{"compound": "RbCu3Ni4(P2O6F)(P2O7)3", "space_group": "P1, #1", "method": "r2SCAN+U", "remark": "the magnetic order is undecided", "largest atomic magnetic moment [Bohr magnetons]": 1.73, "magnetization [T]": 0.02, "ferromagnetic stabilization energy relative to the lowest competing magnetic order [meV per magnetic atom]": -4}
{"compound": "VRh4Cd4Zn", "space_group": "Cmmm, #65", "method": "r²SCAN", "compression modulus [GPa]": 113}
{"compound": "Gd4Bi2O", "space_group": "Pmmn, #59", "method": "r2SCAN+rVV10", "formation enthalpy [eV per atom]": -1.5}
{"compound": "NaLaHf2O6", "space_group": "Pmn2_1, #31", "system": "neutral missing O atom", "method": "r²SCAN", "total magnetic moment change ΔM upon vacancy formation [Bohr magnetons]": 0.00}
{"compound": "Cs2NaGdH6", "space_group": "Fm-3m, #225", "method": "an estimate of Ce³⁺'s light (PBEsol ΔSCF and a learned potential's force constants)", "estimated Stokes shift of the Ce³⁺ emission [eV]": 0.24, "predicted full width at half maximum of each of the two Ce³⁺ emission sub-bands at room temperature [meV]": 315}
{"compound": "Mg3Ni20Si6", "space_group": "Fm-3m, #225", "method": "r²SCAN", "compression modulus [GPa]": 171}
{"compound": "K8Sr8BiV7O32", "space_group": "P1, #1", "method": "HSE06", "calculated bandgap [eV]": 3.7}
{"compound": "Th3NiPt2", "space_group": "Cmcm, #63", "method": "r²SCAN", "shear elastic modulus [GPa]": 25, "Young's modulus [GPa]": 70}
{"compound": "Ni2PtIrO8", "space_group": "Cmmm", "method": "r2SCAN+U", "atomic volume [Å³ per atom]": 10}
{"compound": "NiIr3Si2", "space_group": "P-4m2", "system": "(113) surface, no spin", "method": "r²SCAN", "surface energy [J m-2]": 2.2}
{"compound": "V3O5(01-2) surface", "space_group": "P-1, #2", "method": "r2SCAN+U", "E_ads(CO) on a metal or metalloid ion [eV]": -0.75}
{"compound": "RbYSeS", "space_group": "R3m, #160", "method": "HSE06+D3", "atomic volume [Å³ per atom]": 27}
{"compound": "HfPd2", "space_group": "P6_222, #180", "method": "r2SCAN+rVV10", "calculated bandgap [eV]": 0.0}
{"compound": "BaTaO3", "space_group": "Pm-3m, #221", "method": "r2SCAN, harmonic", "r2SCAN frequency of the lowest optical mode at Γ (negative values denote imaginary frequencies) [cm⁻¹]": 124, "r2SCAN wavenumber of the highest optical mode at Γ excluding the non-analytical term [cm⁻¹]": 552, "lowest cell-doubling phonon frequency (r2SCAN, negative if imaginary) [cm⁻¹]": 93, "max. imag. phonon freq. (r2SCAN, listed as negative, 0 if none) [cm⁻¹]": 0, "maximum phonon frequency (r2SCAN) [cm⁻¹]": 707, "first moment of the normalized r2SCAN phonon density of states [cm⁻¹]": 306}
{"compound": "Rb3NaMg6Sn2O12", "space_group": "C2/m, #12", "method": "r2SCAN+rVV10", "atomic volume [Å³ per atom]": 12}
{"compound": "NiPt3Zn4", "space_group": "I4/mmm", "method": "r²SCAN", "compression modulus [GPa]": 190}
{"compound": "HfSnS3", "space_group": "P21/m", "experiment": "HfSnS3 (orthorhombic, Pnma): density = 5.578 g/cm³ (calculated from X-ray cell)", "method": "HSE06+D3", "calculated E_g^dir [eV]": 1.27, "calculated band gap with SOC [eV]": 1.23, "ρ [g/cm3]": 5.66, "formation energy ΔE_cp relative to the most competing phases [meV per atom]": 48}
{"compound": "In2AlN3", "space_group": "Cmc2_1, #36", "method": "r²SCAN", "compression modulus [GPa]": 162}
{"compound": "CdBe3Te4", "space_group": "Pmn21", "system": "(010) surface", "method": "r2SCAN+rVV10", "surface energy [J m-2]": 0.5}
{"compound": "InGaAs2(210) surface", "space_group": "Pna2_1, #33", "method": "r2SCAN+rVV10", "surface energy [J m-2]": 0.7}
{"compound": "LaTi3VN5(001) surface", "space_group": "Pmmn, #59", "method": "r²SCAN", "surface energy [J m-2]": 0.9}
{"compound": "PbSn3O8", "space_group": "Cmmm, #65", "method": "r²SCAN", "remark": "no self-trapped carrier was found", "stabilization energy due to electron self-trapping [eV]": 0.00}
{"compound": "Zr15Ag2Hg2Sb", "space_group": "P4_2/m, #84", "method": "r2SCAN+rVV10", "compression modulus [GPa]": 112}
{"compound": "In3GaBi4", "space_group": "P-43m, #215", "method": "r2SCAN+rVV10", "atomic volume [Å³ per atom]": 32}